Calculated properties

DFT-HSE06 run on SrO2 in Immm, no. 71, -1% [100] uniaxial strain finished: average volume per atom = 15 A^3/atom; vs experiment: unstrained SrO2 (I4/mmm): volume = 13.76 Å³/atom (diffraction)
mBEEF run on LuCo4Au in F-43m, no. 216 finished: average volume per atom = 14 A^3/atom
MACE-MPA-0 (machine-learned potential) run on Rb3Al2GaBi3H3 in R3, no. 146 finished: average volume per atom = 29 A^3/atom
DFT-HSE06 run on Rb2YGaBr6 in R-3, no. 148 finished: average volume per atom = 38 A^3/atom
DFT-PBEsol run on Sn3Ge4C in P3m1, no. 156, +2% [0001] uniaxial strain finished: average volume per atom = 24 A^3/atom
DFT-HSE06 run on Ca2IrCdC in P4/mmm, no. 123 finished: average volume per atom = 21 A^3/atom
DFT (LDA) run on YZnGa in P6_3mc, no. 186, at 8 gigapascals finished: average volume per atom = 17 A^3/atom
SevenNet-0 (machine-learned potential) run on Sn2CGe in Fmm2, no. 42 finished: average volume per atom = 27 A^3/atom
PET-OMAD-S+D3(BJ) (machine-learned potential) run on BaMgPH in P6_3mc, no. 186, under biaxial strain of -1% in the (0001) plane finished: average volume per atom = 21 A^3/atom
PET-MAD-S 1.6 (machine-learned potential) run on Ge2Sn4SiC in Amm2, no. 38 finished: average volume per atom = 25 A^3/atom
BEEF-vdW run on CuAgO in Cmcm, no. 63 finished: average volume per atom = 15 A^3/atom
DFT-HSE06 run on In4P2NSb in Pmm2, no. 25 finished: average volume per atom = 25 A^3/atom
LAK run on PtGeSi in Imm2, no. 44 finished: average volume per atom = 17 A^3/atom
PBEsol+D3 run on PSF3 in Pmn21 finished: average volume per atom = 16 A^3/atom
DFT-r2SCAN run on Ir2PdSi2 in P4/mbm finished: average volume per atom = 14 A^3/atom
DFT-PBEsol run on NaTl4Br3I2 in C2/m, no. 12 finished: average volume per atom = 36 A^3/atom